Crystal & Space group & Case & Method & Remark & Result & measured \\
\hline
TiTa$_2$WN$_4$ & P3m1 & - & DFT (r2SCAN) & doubtful & ρ(300 K) 63.3 μΩ cm & - \\
PbZn$_4$SeTe$_4$ & R3m & - & DFT (PBEsol) & doubtful & relative permittivity ε$_r$ (electronic contribution, averaged over directions) 9.768; isotropically averaged refractive index n(λ → ∞) 3.125 & - \\
As$_3$PTe$_6$ & Pm & - & HSE12s & - & theoretical band-gap energy 0.30 eV & - \\
SrMgO$_2$ & P4/nmm & - & vdW-DF3-opt2 & doubtful & hole eff. mass (directional harmonic avg.) 1.466 m0 & - \\
Cs$_2$Cd$_2$SnTe$_4$ & C2/m & -3% [100] uniaxial strain, lateral dimensions fixed & DFT (r2SCAN) & without LO-TO splitting & ω$_{max}$(Γ) 162 cm^-1 & - \\
Cs$_3$Rb$_2$CuSb$_2$ & R$\bar{3}$m & - & hybrid DFT (HSE06) & - & theoretical band-gap energy 1.60 eV & - \\
ZrRh$_2$Li & P4/mmm & - & HSE12s & - & atomic volume 14.7 Å³/atom & - \\
FrOsF$_6$ & R$\bar{3}$ & - & DFT (PBEsol) & - & elastic modulus C$_{44}$ 2.80 GPa; largest local magnetic moment (spin contribution) 1.587 μB; Poisson's ratio ν$_H$ in the Hill approximation 0.240; polycrystalline longitudinal elastic wave velocity v$_l$ 1.622 km s⁻¹; polycrystalline shear wave velocity 0.949 km s⁻¹; θ$_D$ from elastic constants 116.8 K & - \\
β-GaS & P63/mmc & - & SevenNet-0+D3(BJ) (machine-learned potential) & without LO-TO splitting & ω$_{max}$(Γ) 332 cm^-1 & highest zone-centre phonon = 359 cm⁻¹ (layered hexagonal, Raman spectroscopy) \\
BaSr$_4$Mg & P4/mmm & - & mBEEF & - & theoretical band-gap energy 0.00 eV & - \\
ordered MoS0.5Se0.5Te & P3m1 & - & r²SCAN+D3(BJ) & - & atomic volume 22.0 Å³/atom & - \\
CaY$_2$SnO & P4/mmm & - & DFT (PBEsol) & - & elastic modulus C$_{33}$ 125.2 GPa; elastic modulus C$_{44}$ 48.20 GPa; ħω_p (directional average) 4.183 eV; in-plane Drude plasma frequency 4.217 eV; c-axis Drude plasma frequency 4.114 eV; direction-averaged ρλ 12.96 10⁻¹⁶ Ω m² & - \\